First-principles data

r2SCAN meta-GGA gives GaAl2P3 in I-4m2 (on the lattice of GaAl2As3) a hole mass (harmonic mean over directions) of 0.285 m_e, a shear modulus (Hill average) of 48.99 GPa, a Young's modulus (Hill average) of 112.6 GPa, an elastic constant C11 of 125.1 GPa and an elastic constant C12 of 6.95 GPa. DFT (PBEsol) gives TaGe (tantalum germanide) in F-43m, cubic a density of 8.731 g/cm³, a mean distance to the nearest neighbour of 2.502 Å, a lattice constant a of 5.778 Å and a mean distance from the Ta site to its 4 nearest neighbours of 2.502 Å. DFT (PBEsol) predicts that elpasolite AlNaK₂F₆ (remark: without LO-TO splitting) has a highest zone-center phonon frequency of 583 cm-1. In experiments on it, the highest zone-centre phonon is 590 cm⁻¹ (infrared band). MACE-MPA-0 (machine-learned potential) gives Ag₂InGaO₄ (silver indium gallium oxide) in P2/m, monoclinic a bulk modulus of 113 GPa. WC gives MgCuPCl in I-4m2 (remark: doubtful: it includes the strain energy of another functional's geometry) a formation energy of -0.48 eV/atom. DFT-LDA gives AgTe2Se in I4/mmm (-4.5% uniaxial strain along [001]) (remark: doubtful) a density of states within about 0.2 eV of the Fermi level of 0.462 states/eV per atom and an energy relative to the unstrained cell of 15.78 meV/atom. DFT (PBEsol) predicts that CuCrO2 in C2/m (+1% biaxial strain in the (001) plane) has a lattice constant a of 4.980 Å, a lattice constant b of 2.988 Å, a lattice constant c of 5.934 Å, a density of 5.756 g/cm³, a mean distance to the nearest neighbour of 1.871 Å and a shortest distance from Cr to its first shell of neighbours of 1.976 Å. DFT (PBEsol) predicts that InGaNAs in P3m1 (+1% uniaxial strain along [0001]) has a theoretical band gap of 0.00 eV. MS2 predicts that the Al-Cu compound AlCu in R-3m, rhombohedral has a theoretical band gap of 0.00 eV. Experiment gives AlCu (body-centered orthorhombic) a band gap of 0 eV (metallic, no gap). DFT (PBEsol) gives InGa₂Al₂As₅ (indium gallium aluminum arsenide) in R3m, rhombohedral (remark: doubtful: the gap is so narrow that the bands may be inverted) a mean electron effective mass of 0.04 m_e. DFT (PBE) gives InGa7P5As3 in Cm (+2% uniaxial strain along [010], other dimensions held) a mean electron effective mass of 0.05 m_e. DFT-LDA predicts that Ti2VMoN4 in Cm (+1.2% biaxial strain in the (010) plane) has a density of states within about 0.2 eV of the Fermi level of 0.477 states/eV per atom. PBE+D3(BJ) predicts that Sn₂TiS₅Se in P3m1, trigonal (uniaxial strain ∥ [0001]: +2.25%, transverse dimensions constant) has a mean distance to the nearest neighbour of 2.540 Å, a shortest distance from Ti to its first shell of neighbours of 2.437 Å and a longest distance from Ti to its first shell of neighbours of 2.601 Å. r²SCAN+rVV10 gives YSc₂InN₄ (yttrium scandium indium nitride) in I4/mmm, tetragonal (sheared by +6.75% between the [110] and [001] axes) a theoretical smallest direct gap of 0.887 eV. DFT-LDA gives CdZnO₂ (cadmium zinc oxide) in R3m, rhombohedral (under 8 GPa) a volume of 12.8 Å³/atom. rev-vdW-DF2 gives WMoTe₄ (tungsten molybdenum telluride) in P-6m2, hexagonal (under biaxial strain of -0.5% in the (0001) plane) a lattice constant a of 3.518 Å, a lattice constant c of 14.12 Å, a density of 8.670 g/cm³, a mean distance to the nearest neighbour of 2.731 Å, a shortest distance from W to its first shell of neighbours of 2.734 Å and a longest distance from W to its first shell of neighbours of 2.734 Å. PET-MAD-S 1.6+D3(BJ) (machine-learned potential) gives wurtzite GaN (under biaxial strain of +2.4% in the (11-20) plane) a volume of 11.7 Å³/atom. In experiments on unstrained GaN (P63mc), the volume is 11.52 Å³/atom (diffraction). r2SCAN meta-GGA gives GaIn₄AsSb₄ in R-3m, rhombohedral (under 1 GPa) a volume of 25.8 Å³/atom. DFT (PBEsol) predicts that HgCdSTe in P4/mmm, tetragonal has a density of states within about 0.2 eV of the Fermi level of 0.301 states/eV per atom, a shear modulus (Hill average) of 24.94 GPa, a Young's modulus (Hill average) of 66.62 GPa, an elastic constant C11 of 102.2 GPa, an elastic constant C12 of 60.34 GPa and an elastic constant C13 of 47.73 GPa. r2SCAN meta-GGA gives HfVSi₂ (hafnium vanadium silicide) in R-3m, rhombohedral (with the lattice vectors of HfTaSi₂) a density of states within about 0.2 eV of the Fermi level of 0.702 states/eV per atom and a mean Fermi velocity of 3.081 10⁵ m/s. PET-OMat-S (machine-learned potential) gives Ca5ZnO6 in P-6m2 (-1.5% biaxial strain in the (0001) plane) an energy relative to the unstrained cell of 4.016 meV/atom and a mean in-plane stress, positive in tension of -2.777 GPa. AM05 predicts that the Al-Rh-Cu compound AlRhCu₂ in P4/mmm, tetragonal has a density of states within about 0.2 eV of the Fermi level of 0.258 states/eV per atom and a mean Fermi velocity of 6.307 10⁵ m/s. MACE-MPA-0 (machine-learned potential) predicts that Bi₂FeAlO₆ (bismuth iron aluminum oxide) in R3, rhombohedral has a shear modulus (Hill average) of 48.39 GPa, a Young's modulus (Hill average) of 125.8 GPa, an elastic constant C11 of 220.6 GPa, an elastic constant C12 of 106.3 GPa, an elastic constant C13 of 38.18 GPa and an elastic constant C33 of 164.8 GPa. DFT (PBE) predicts that Zn₂SSe in P3m1, trigonal (under biaxial strain of +2% in the (0001) plane, other dimensions fixed) has a theoretical band gap of 1.31 eV. HSE06@PBE gives CaIn2P2 in P63/mmc (on the lattice of SrIn2P2) a theoretical band gap of 0.99 eV. DFT (PBE) gives Zr₃Mo₄Mn₆B (zirconium molybdenum manganese boride) in P6₃/mmc, hexagonal a largest spin moment on one atom of 2.650 μB. HSE06@PBE gives beta-quartz SiO₂ (uniaxial strain ∥ [1-100]: -4.5%, transverse dimensions constant) a theoretical band gap of 7.53 eV. As measured, unstrained SiO2 (α-quartz, P3121) has a band gap of 8.9 eV. DFT (PBEsol) predicts that rhombohedral Sb (under biaxial strain of -1.2% in the (0001) plane) (remark: without LO-TO splitting) has a highest zone-center phonon frequency of 134 cm-1. In experiments on unstrained Sb (R-3m), the highest zone-centre phonon is 155.8 cm⁻¹ (single crystal, 7 K, femtosecond pump-probe reflectivity). LAK predicts that CuO (copper oxide) in R-3m, rhombohedral (with the lattice vectors of NiO) has a density of states within about 0.4 eV of the Fermi level of 0.694 states/eV per atom. r2SCAN meta-GGA gives RuCuAl4 in P4/mmm (+1% biaxial strain in the (001) plane) a volume of 16.7 Å³/atom. MACE-MPA-0 (machine-learned potential) gives LiCoF₄ (lithium cobalt fluoride) in P2₁/c, monoclinic (uniaxially strained by -3% along [100]) (remark: not the ground state) a volume of 11.5 Å³/atom. When unstrained LiCoF4 (P21/c) is measured, the volume is 10.65 Å³/atom (diffraction). r²SCANh gives rutile TiO2 in P42/mnm (-2.4% uniaxial strain along [001]) a theoretical smallest direct gap of 3.079 eV. As measured, unstrained TiO2 (rutile, P42/mnm) has a smallest direct gap of 3.2 eV.